cubic ScN; r2SCAN (remark: without LO-TO splitting); top zone-centre optical mode: 307 cm⁻¹; vs observed: ScN (Fm-3m): highest zone-centre phonon 340.7 cm⁻¹ (film, spectroscopic ellipsometry)
half-Heusler TiNiSn (F-43m), +0.75% equibiaxial strain in (001); rev-vdW-DF2 (remark: without LO-TO splitting); top zone-centre optical mode: 241 cm⁻¹; vs observed: unstrained TiNiSn (F-43m): highest zone-centre phonon 255 cm⁻¹ (Raman spectroscopy)
GaAl2N3 (Immm); PBEsol (remark: without LO-TO splitting); top zone-centre optical mode: 645 cm⁻¹
MoSi2-type HfPd₂; PBE (remark: without LO-TO splitting); top zone-centre optical mode: 186 cm⁻¹
EuSn₃ (Pm-3m); PBEsol (remark: not the ground state; without LO-TO splitting); top zone-centre optical mode: 136 cm⁻¹
FeTeSe (Pmn2₁), ε_[010] = -1.5%, uniaxial; PBE (remark: without LO-TO splitting); top zone-centre optical mode: 279 cm⁻¹
RbLuSe₂ (R-3m), ε_[0001] = -1.5%, uniaxial; PBE (remark: without LO-TO splitting); top zone-centre optical mode: 167 cm⁻¹
NaLiNb₂O₆ (R3); PBEsol (remark: without LO-TO splitting); top zone-centre optical mode: 893 cm⁻¹
ordered Ge₀.₃₇₅Si₀.₆₂₅ (P3m1), -1.5% equibiaxial strain in (0001); PBEsol (remark: without LO-TO splitting); top zone-centre optical mode: 498 cm⁻¹
MnP-type NiSi, +2.4% uniaxial deformation along [001], cell otherwise fixed; GFN1-xTB (tight binding) (remark: doubtful: it relaxed to a cell whose proportions differ from the given one's by over 8%; without LO-TO splitting); top zone-centre optical mode: 286 cm⁻¹; vs observed: NiSi (Pnma): highest zone-centre phonon 398 cm⁻¹ (film, Raman scattering at room temperature)
YScV₂O₆ (P-3m1); MACE-MPA-0 (machine-learned potential) (remark: without LO-TO splitting); top zone-centre optical mode: 582 cm⁻¹
NaH (Fm-3m), -1% biaxial strain in the (001) plane; LDA (remark: without LO-TO splitting); top zone-centre optical mode: 594 cm⁻¹; vs observed: unstrained NaH (Fm-3m): highest zone-centre phonon 500.3 cm⁻¹ (powder, zone-centre TO phonon)